r2SCAN predicts that CuTcZr2 (space group Fm-3m) has a shear modulus of 48 GPa and a modulus of elasticity of 129 GPa.

HSE06 predicts that Sr4SnN4 (space group P-1) has a calculated smallest direct band-gap energy E_g,dir of 1.74 eV and a calculated SOC-corrected band gap of 1.65 eV.

PBEsol gives the (211) surface plane of CeIr2 (space group Fd-3m) a surface energy per unit area of 2.10 J m⁻².

HSE06 predicts that CN2Rb2 (space group C2/m) has a calculated electronic band gap of 4.17 eV.

r2SCAN gives Cl3K2Na (space group P-3m1) a magnetic moment per atom of 0.00 μ_B/atom.

r2SCAN predicts that the (013) surface plane of AsSSc3 (space group Pnma) (remark: on (013), next to Sc) has a dissociative chemisorption energy of H2O with fragments on neighbouring sites at the r²SCAN level of -4.26 eV.

r2SCANh predicts that MgFeCrO4 (space group P4122) has a calculated smallest direct band-gap energy E_g,dir of 2.74 eV, a ρ of 4.56 g/cc and a decomposition energy (negative if stable) of -3 meV atom⁻¹.

LDA gives Ag5Sr (space group P6/mmm) (compare: elements) a LDA equilibrium volume of 19.97 Å3/atom and an energy of formation ΔE_f (DFT-LDA) of -0.191 eV atom⁻¹. Experiment gives Ag5Sr (P6/mmm) a volume of 21.29 Å³/atom (diffraction).

r2SCAN+rVV10 predicts that the (101) surface of AgGaTeSe (space group I212121) has a surface energy per unit area of 0.46 J m⁻².

r2SCAN predicts that the (1-11) surface of Ni8GeSi7 (space group P-1) (remark: on (1−11), S next to Ni and Si, H to Ni) has a dissociative chemisorption energy of H2S with fragments on neighbouring sites at the r²SCAN level of -1.46 eV.

r2SCAN predicts that BBi3Zr5 (space group P63/mcm) has a magnetic moment per atom of 0.00 μ_B/atom.

r2SCAN, over all directions predicts that GeTe4Ti (space group Cmc21) has an electron effective mass m* of 0.54 m_e.